tetragonal ScGaN₂O₈ (P4̄, #81) by HSE06 -> computed minimum direct band gap 6.108 eV
tetragonal ordered Cd₀.₅Zn₀.₅O (P4/mmm, #123) by r2SCAN (remark: doubtful) -> N(E) within ~0.2 eV of E_F 0.018 states/eV per atom
monoclinic NaBiTi₂O₆ (C2/m, #12) by r2SCAN -> volume per atom 15.3 Å³ per atom
tetragonal Ba₂ZrSnO₆ (P4/mmm, #123), +3% [001] uniaxial strain by PBEsol -> computed minimum direct band gap 2.294 eV; vs measured: unstrained BaZr0.5Sn0.5O3 (alloy, Pm-3m): band gap 4.2 eV (UV-vis diffuse reflectance at room temperature)